[r2SCAN+D3(BJ)] CsCuC2 [No. 131], +1.5% uniaxial strain along [110]: volume = 27.4 Å³/atom
[LDA] SrLiIn4Pd2 [No. 71]: volume = 21.0 Å³/atom
[r²SCAN] Hf3TiRh4P4 [No. 215]: volume = 17.0 Å³/atom
[GGA-PBEsol] SrCaO2 [No. 166]: volume = 15.2 Å³/atom
[PET-OMat-S (machine-learned potential)] AsOF [R-3m]: volume = 13.5 Å³/atom
[LDA] CaIn2S3O [No. 8]: volume = 20.1 Å³/atom
[PET-OMAD-S (machine-learned potential)] LiO8 [No. 5], -2.4% biaxial strain in the (001) plane: volume = 10.3 Å³/atom
[HSE06] SrGeSSe [No. 123]: volume = 25.6 Å³/atom
[SevenNet-l3i5 (machine-learned potential)] ZnGdPtGe2 [I-4m2]: volume = 18.7 Å³/atom
[vdW-DF2] B4N3P [No. 8], -1.5% biaxial strain in the (001) plane: volume = 7.4 Å³/atom
[PET-MAD-S 1.6 (machine-learned potential)] HgGeF6 [R-3]: volume = 13.4 Å³/atom
[SevenNet-0 (machine-learned potential)] Sr2CaRuSe6 [I4/m]: volume = 26.4 Å³/atom
[r²SCAN] AgSnSb [No. 216]: volume = 26.3 Å³/atom
[GFN1-xTB (tight binding)] boron nitride [No. 187]: volume = 9.2 Å³/atom; vs experiment: BN (F-43m): volume = 5.91 Å³/atom (diffraction)
[WC] Sr4S3Se [No. 123], at 0.5 GPa: volume = 27.2 Å³/atom
[PET-MAD-S 1.6 (machine-learned potential)] Ti3Zn6SiGe2 [C2/m]: volume = 14.5 Å³/atom
[HSE06] LaAlGe2 [No. 164]: volume = 23.0 Å³/atom
[r2SCAN0] TlMgBiBr6 [No. 149]: volume = 35.8 Å³/atom
[HSE06] LaZrGe [No. 129]: volume = 26.0 Å³/atom
[GGA-PBEsol] Sr2SnTe3Se [No. 40]: volume = 34.4 Å³/atom
[r²SCAN] MoRu2Co [P4/mmm]: volume = 13.1 Å³/atom
[HISS] InGaP2 [No. 160]: volume = 22.6 Å³/atom
[TM] zinc selenide [No. 225]: volume = 18.4 Å³/atom; vs experiment: ZnSe (F-43m): volume = 22.76 Å³/atom (diffraction)
[HSE06] AgPS [No. 62], at 3 GPa: volume = 20.0 Å³/atom